{"formula": "rhombohedral Sn3SbO4F3", "sg": "#146", "xc": "DFT-HSE06", "calculated minimum direct energy gap [eV]": 4.064}
{"formula": "triclinic C6H12Bi2O8", "sg": "#2", "xc": "DD-r2SCANH", "calculated minimum direct energy gap [eV]": 4.659}
{"formula": "hexagonal KSnAs (potassium tin arsenide)", "sg": "#186", "case": "+2% biaxial strain in the (10-10) plane, other dimensions held", "xc": "DFT-r2SCAN", "calculated minimum direct energy gap [eV]": 0.625}
{"formula": "RbKNaSb", "sg": "P-6m2", "xc": "DSH+SOC", "calculated minimum direct energy gap [eV]": 1.119}
{"formula": "orthorhombic KZn2F5 (potassium zinc fluoride)", "sg": "#71", "xc": "DFT-HSE06", "calculated minimum direct energy gap [eV]": 6.765}
{"formula": "triclinic Hg2Cu4SiGeS4Se4", "sg": "#1", "case": "-2.4% biaxial strain in the (010) plane, other dimensions held", "xc": "DFT-HSE06", "calculated minimum direct energy gap [eV]": 1.221, "mean in-plane stress (negative in compression) [GPa]": -4.289}
{"formula": "triclinic C18H10Cl2O2S2", "sg": "#2", "case": "at 1.5 GPa", "xc": "DD-r2SCANH", "calculated minimum direct energy gap [eV]": 2.680, "experiment": "C18H10Cl2O2S2 (P-1) at ambient pressure: optical gap = 2.08 eV (295 K, optical spectroscopy)"}
{"formula": "monoclinic AgC5N6H3", "sg": "#14", "case": "+2.4% uniaxial strain along [001]", "xc": "DFT-HSE06", "calculated minimum direct energy gap [eV]": 3.216}
{"formula": "rhombohedral KInI3 (potassium indium iodide)", "sg": "#146", "xc": "r2SCAN0", "calculated minimum direct energy gap [eV]": 2.693}
{"formula": "rhombohedral Y3InTe6 (yttrium indium telluride)", "sg": "#160", "xc": "r2SCAN-L", "calculated minimum direct energy gap [eV]": 1.101}
{"formula": "K3Li2Nb5O15", "sg": "P4/mbm", "xc": "DFT-HSE06", "calculated minimum direct energy gap [eV]": 3.582, "hole effective mass (harmonic mean over directions) [m_e]": 1.853, "experiment": "K3Li2Nb5O15 (P4bm): band gap = 3.2 eV (298 K)"}
{"formula": "trigonal Al3In3P4As2", "sg": "#156", "case": "+3% biaxial strain in the (0001) plane, other dimensions held", "xc": "DFT-HSE06", "calculated minimum direct energy gap [eV]": 1.525, "hole effective mass (harmonic mean over directions) [m_e]": 0.270}
{"formula": "Rb2KAg3Sb2", "sg": "R-3m", "case": "-2% biaxial strain in the (10-10) plane", "xc": "evGW@r2SCAN", "calculated minimum direct energy gap [eV]": 2.046}
{"formula": "hexagonal LiO", "case": "-1.5% biaxial strain in the (10-10) plane", "xc": "QSGW", "calculated minimum direct energy gap [eV]": 7.566, "experiment": "unstrained LiO (P63/mmc): optical gap = 3.0 eV (powder, 295 K, UV/Vis diffuse reflectance)"}
{"formula": "rhombohedral BaSrTi2O6 (barium strontium titanium oxide)", "sg": "#160", "xc": "DFT-HSE06", "calculated minimum direct energy gap [eV]": 3.622, "experiment": "BaSrTi2O6 (alloy, Pm-3m): smallest direct gap = 3.96 eV (film, optical transmittance)"}
{"formula": "PbSnMgSe3", "sg": "P21/m", "xc": "DFT-HSE06", "calculated minimum direct energy gap [eV]": 1.633}
{"formula": "orthorhombic In4AgCuAu2Te8", "sg": "#38", "xc": "DFT-HSE06", "calculated minimum direct energy gap [eV]": 0.362}
{"formula": "triclinic C4H20Cl6Ir2O6", "sg": "#2", "case": "+0.8% biaxial strain in the (001) plane", "xc": "r2SCANh", "calculated minimum direct energy gap [eV]": 3.439}
{"formula": "rhombohedral MgLiSeH", "sg": "#166", "xc": "DFT-HSE06", "calculated minimum direct energy gap [eV]": 4.548, "hole effective mass (harmonic mean over directions) [m_e]": 0.722}
{"formula": "rhombohedral Zn3InGaSe6 (zinc indium gallium selenide)", "sg": "#146", "xc": "TASK", "calculated minimum direct energy gap [eV]": 2.278}
{"formula": "tetragonal ordered ZnSe0.2Te0.8", "sg": "#119", "xc": "DFT-PBEsol", "calculated minimum direct energy gap [eV]": 1.091}
{"formula": "monoclinic ordered Ga0.5Al0.5N", "sg": "#8", "case": "-0.8% biaxial strain in the (001) plane", "xc": "DFT-PBEsol", "calculated minimum direct energy gap [eV]": 2.964}
{"formula": "monoclinic C4H5ClN2O4", "sg": "#14", "case": "at 3 GPa", "xc": "HSE06+D3", "calculated minimum direct energy gap [eV]": 4.846}
{"formula": "monoclinic FeSbTe", "sg": "#14", "case": "+2.25% uniaxial strain along [100]", "xc": "DFT-HSE06", "calculated minimum direct energy gap [eV]": 0.978, "hole effective mass (harmonic mean over directions) [m_e]": 0.441, "ΔE vs. the undeformed cell [meV/atom]": 6.171, "σ (uniaxial, tension positive) [GPa]": 4.432}